Simulation summary

FeNi2 (Cmmm) was studied in r2SCAN meta-GGA, where its shear modulus equals 89 GPa and its Young's modulus equals 233 GPa.

Within r2SCAN meta-GGA, FeNi2Cu (P4/mmm) is found to have a density of 8.83 g/cm³, an energy above competing phases of 74 meV/atom, a cohesive energy of 4.48 eV/atom and a states at Fermi level of 0.58 per eV per atom.

Within HSE06 hybrid DFT, K3OsNb2O6(BO3)2 (Amm2) is found to have a computed band gap of 2.5 eV.

Within r2SCAN meta-GGA, Th2AsS (R-3m) is found to have a bulk modulus of 113 GPa.

Co2B2O3Se3 (P-1) was studied in r2SCAN+rVV10, where its volume equals 15 Å³ per atom.

Within r2SCAN+rVV10, Cu4Mo4S7 (Pc) (no spin) is found to have a density of 5.91 g/cm³, a cohesive energy of 4.72 eV/atom and a states at Fermi level of 0.212 per eV per atom.

BeAlAsTe (Pmn2_1) was studied in r2SCAN+rVV10, where its volume equals 23 Å³ per atom.

Ca3P2 (calcium phosphide) (R-3c) was studied in HSE06 hybrid DFT, where its computed least direct gap equals 2.19 eV.

Within HSE06 hybrid DFT, KGaTe2 (I2_13) is found to have a computed band gap of 1.5 eV.

Ni2W3Cl14 (P-1) was studied in r2SCAN+U+rVV10, where its net moment equals 0.1 μB per atom.

The (11-1) surface of Mg3V7Si5O20 (C2/m) was studied in r2SCAN+U (remark: may be polar), where its surface energy equals 2.0 J/m².

AlSbSiO6 (P4_2nm) was studied in r2SCAN+rVV10, where its volume equals 9 Å³ per atom.

Within r2SCAN meta-GGA, Ce3EuErN5 (P2_1/m) is found to have a volume of 16 Å³ per atom.

Within r2SCAN meta-GGA, GaHfN2 (P63mc) is found to have a density of 9.54 g/cm³, an energy above competing phases of 444 meV/atom, a cohesive energy of 5.56 eV/atom and a states at Fermi level of 0.40 per eV per atom.

A (101)-oriented surface of GeO2 (germanium dioxide) (I4_1/amd) was studied in r2SCAN meta-GGA, where its surface energy equals 0.9 J/m².

A (10-11)-oriented surface of Hf2ZrNi9 (P6_3/mmc) (no spin) was studied in r2SCAN meta-GGA, where its surface energy equals 2.4 J/m².

SnIr2O6 (Pmn2_1) was studied in r2SCAN+rVV10 (remark: the magnetic order is undecided), where its net moment equals 0.0 μB per atom.

ErHfZnSi2 (Pmmn) was studied in r2SCAN meta-GGA, where its energy of formation equals -0.7 eV per atom.

In2Si (P-3m1) was studied in r2SCAN meta-GGA, where its energy of formation equals 0.0 eV per atom.

Within r2SCAN meta-GGA, CaBi2SiO6 (P2_1/c) is found to have an energy of formation of -2.3 eV per atom.

SrZr(BO3)2 (R-3) was studied in r2SCAN meta-GGA, where its energy of formation equals -3.2 eV per atom.

Within r2SCAN+rVV10, Al2Si2O5(OH)4 (Cc) is found to have an energy of formation of -2.5 eV per atom. Experiment gives it a formation enthalpy of -4104 kJ/mol (powder, 298 K, drop-solution calorimetry in lead borate).

Within r2SCAN+U+rVV10, CoMoOF5 (P1) is found to have a bulk modulus of 31 GPa.

Ni2Au (P4/nmm) was studied in r2SCAN meta-GGA (remark: the magnetic order is undecided), where its largest atomic moment equals 0.79 μB, its magnetisation equals 0.00 T, its size of the spin polarisation at Fermi level equals 0.00 % and its lead of parallel spins over the best other order equals -1 meV per magnetic atom.

A (111)-oriented surface of TiW2Co (Fm-3m) was studied in DFT (PBEsol), where its surface energy equals 2.8 J/m².

SiB2CS2 (P3m1) was studied in r2SCAN+rVV10, where its energy of formation equals -0.4 eV per atom.

Ti3NbCo8Al4 (Pm-3m) was studied in DFT (PBEsol), where its bulk modulus equals 201 GPa.

Within r2SCAN meta-GGA, MnIr3O8 (Immm) is found to have an energy of formation of -1.2 eV per atom.

Within r2SCAN+rVV10, GeTaWS7 (P1) is found to have an energy of formation of -0.7 eV per atom.

AlIrO3 (Pc) was studied in r2SCAN meta-GGA, where its density equals 9.10 g/cm³, its energy above competing phases equals 97 meV/atom, its cohesive energy equals 5.83 eV/atom and its states at Fermi level equals 0.25 per eV per atom.

Within r2SCAN+rVV10, ZnSn2Sb2 (P222) is found to have a density of 5.70 g/cm³, an energy above competing phases of 5 meV/atom, a cohesive energy of 2.90 eV/atom and a states at Fermi level of 0.01 per eV per atom.

Within r2SCAN meta-GGA, Sr2NbMoO6 (I4/m) is found to have a volume of 13 Å³ per atom.